First-principles data

At the PBE level, RuNiAl2 (P4/mmm) (-1.6% isotropic strain within the (001) plane) shows a density of electronic states g(E) within roughly 0.2 eV on either side of the Fermi level of 0.354 states/eV per atom, a mean Fermi speed of 5.315 10⁵ m/s, an E_strained − E_unstrained of 6.821 meV/atom and a mean biaxial stress (tension positive) of -5.324 GPa.
At the SevenNet-0 (machine-learned potential) level, Zn2As2O7 (C2/m) (3 GPa) shows a cell volume per atom of 12.1 Å³ per atom. As measured, Zn2As2O7 (C2/c) at ambient pressure has a volume of 12.13 Å³/atom (240 K, diffraction).
According to PET-MAD-S 1.6 (machine-learned potential), LiAgB2H8 (P3m1) has a lowest optical-branch frequency at the BZ center (negative for an imaginary mode) of -411.3 cm^-1.
According to HSE06, MgHfO3 (R3c) has a theoretical band gap of 6.84 eV.
According to SevenNet-0 (machine-learned potential), Ge3Pb5O8 (Imm2) (remark: doubtful: it relaxed to a cell whose proportions differ from the given one's by over 8%; without LO-TO splitting) has a maximum zone-center phonon frequency (no LO-TO splitting) of 529 cm^-1.
According to TPSS, Ni2Cu (I4/mmm) has a density of electronic states g(E) within roughly 0.2 eV on either side of the Fermi level of 1.265 states/eV per atom, a mean Fermi speed of 2.463 10⁵ m/s, an electron spin polarization in an energy window around EF of -69.94 % and a maximum atom-resolved spin moment of 0.490 Bohr magnetons.
According to r2SCAN, Ge3Si (C2/m) (+3% uniaxial strain along [001], other dimensions held) has a lowest optical-branch frequency at the BZ center (negative for an imaginary mode) of 68.56 cm^-1.
According to PBE, CuGaSSe (Cc) has an average electron effective mass of 0.07 m₀.
According to PBE, Ca2SnO4 (Pbam) has a ρ_calc of 4.623 g/cm3, a nearest-neighbor distance averaged over all atoms of 2.183 Å, a lattice constant a of 5.803 Å, a b-axis length of 9.837 Å, a c-axis lattice parameter of 3.308 Å and an average distance from the Ca site to its 6 nearest neighbors of 2.406 Å. Experimentally, it has a = 5.75, b = 9.699, c = 3.266 Å (orthorhombic Pb2PtO4-type, powder XRD, on the paper's own axes).
At the PBEsol level, MgCd2HgS4 (Cm) (using the MgCd2HgSe4 cell parameters) shows an average electron effective mass of 0.11 m₀.
According to PBEsol, Y2Ga3AlN6 (Cm) has a cell volume per atom of 13.0 Å³ per atom.
At the HSE06@PBE level, PbBi2SnO6 (R3) shows a theoretical band gap of 3.18 eV.
At the PBEsol level, TlGaAlSb3 (P3m1) (remark: doubtful) shows a density of electronic states g(E) within roughly 0.2 eV on either side of the Fermi level of 0.043 states/eV per atom.
At the HSE03 level, Pb3SnRu2O9 (P4/mmm) shows a maximum atom-resolved spin moment of 1.083 Bohr magnetons.
According to HSE06@PBE, ordered Al0.75In0.25P (P-43m) (+1% isotropic strain within the (001) plane) has a theoretical direct band gap of 2.297 eV.
At the PBE level, a sheet of W2Mo2S7Se (strained +2% along both in-plane axes) (remark: doubtful) shows an electron affinity (EA) of 4.29 eV.
According to PBEsol, normal spinel NiAl2O4 has an enthalpy of formation of -2.38 eV atom⁻¹. When it is measured, the formation enthalpy is -1920.5 kJ/mol, or -2.8435 eV/atom (cubic, 298 K).
At the PBEsol level, rock-salt CsF (Fm-3m) shows a direction-averaged optical dielectric constant of 2.417, a direction-averaged n(0) of 1.554 and a signed birefringence (nε − nω) of 0.000. Experiment gives it an electronic permittivity of 2.2 and a refractive index of 1.48 (at 390 nm).
According to GW (G₀W₀@PBEsol), SnGeSeTe (Pm) (shear strain of +1.8% between the [100] and [010] directions) has a theoretical band gap of 0.69 eV.
At the GW (G₀W₀@PBE) level, BN (P-6m2) shows a theoretical band gap of 5.96 eV. As measured, it has an optical gap of 6.04 eV (deep-UV cryogenic micro-photoluminescence of the exciton).
According to LDA, AlPN2 (P3m1) (using the AlBN2 cell parameters) (remark: doubtful) has a density of electronic states g(E) within roughly 0.4 eV on either side of the Fermi level of 0.204 states/eV per atom.
According to CHGNet 0.3.0 (machine-learned potential), CoNi3Si8 (C2/m) (-1% isotropic strain within the (100) plane) has an E_strained − E_unstrained of 0.984 meV/atom and a mean biaxial stress (tension positive) of -1.087 GPa.
At the PBEsol level, fluorite RuO2 shows an enthalpy of formation of -0.99 eV atom⁻¹. In experiments on RuO2 (P42/mnm), the formation enthalpy is -72.8 kcal/mol (298 K).
At the SevenNet-l3i5+D3(BJ) (machine-learned potential) level, ordered Hf0.5Ti0.5O2 (P21/m) (+2.4% axial strain in the [010] direction) shows an E_strained − E_unstrained of 2.827 meV/atom and a σ (uniaxial, tension positive) of 3.428 GPa.